Computed values

Formula & Symmetry & Case & experimental value & Functional & Remark & Result \\
\hline
D0a TaNi$_3$ & - & ε_[001] = +1%, uniaxial & unstrained TaNi3 (Pmmn): volume 12.34 Å³/atom (diffraction) & EAM (force field) & - & average volume per atom 12.0 Å³ per atom \\
NbWTi₂O₈ & P2/m & biaxially strained by -2% in the (010) plane & - & PET-OMAD-S (machine-learned potential) & - & average volume per atom 10.6 Å³ per atom \\
LiSbS$_3$ & No. 161 & - & - & PET-OMAD-S (machine-learned potential) & - & E$_{form}$ -0.39 eV/atom \\
aluminum arsenide & - & - & band gap 2.16 eV & DFT (PBE) & - & theoretical band-gap energy 1.46 eV \\
chalcopyrite CdGeAs2 & I-42d & -0.75% biaxial strain in the (001) plane & - & r2SCAN meta-GGA & - & strain energy per atom 0.750 meV/atom; average of the two in-plane principal stresses (tension taken as positive) -0.618 GPa \\
MgZn$_3$S$_4$ & No. 221 & - & - & DFT (PBEsol) & - & average volume per atom 16.2 Å³ per atom \\
Sn$_3$Pb$_3$Si$_2$ & No. 156 & - & - & r²SCAN+rVV10+SOC & - & E$_{form}$ 0.29 eV/atom \\
1T-tin(IV) selenide & No. 164 & (0001) plane strained biaxially by +3% & unstrained SnSe2 (P-3m1): band gap 1.0 eV & rev-vdW-DF2 & - & theoretical band-gap energy 0.00 eV \\
Fe$_3$TeO$_6$ & No. 146 & - & - & SevenNet-l3i5 (machine-learned potential) & - & softest optical mode frequency at q = 0 (negative if unstable) 113.5 cm-1 \\
B1 indium(III) nitride & - & - & bulk modulus 170 GPa (rocksalt) & DFT (PBEsol) & - & K$_0$ 179 GPa \\
HfSi5Ge6 & P-4m2 & - & - & PET-OMAD-S (machine-learned potential) & - & average volume per atom 22.2 Å³ per atom \\
IrPdNi₂Si₂Ge₂ & Pm & biaxially strained by +1.5% in the (001) plane & - & r2SCAN meta-GGA & - & average volume per atom 14.2 Å³ per atom \\
VFeSb & F-43m & - & - & DFT (PBEsol) & without LO-TO splitting & highest-frequency Γ mode without LO–TO splitting 287 cm-1 \\
Li$_{16}$Ta$_2$P$_8$O & No. 148 & - & - & HSE06@PBE & - & theoretical direct band gap 2.610 eV \\
InBN$_2$ & No. 156 & lattice fixed to that of GaBN$_2$ & - & PET-OMAD-S (machine-learned potential) & - & softest optical mode frequency at q = 0 (negative if unstable) 135.8 cm-1 \\
Hf$_5$Nb$_3$C$_8$ & No. 123 & (100) plane strained biaxially by +1.5% & - & PET-MAD-S 1.6 (machine-learned potential) & - & average volume per atom 12.3 Å³ per atom \\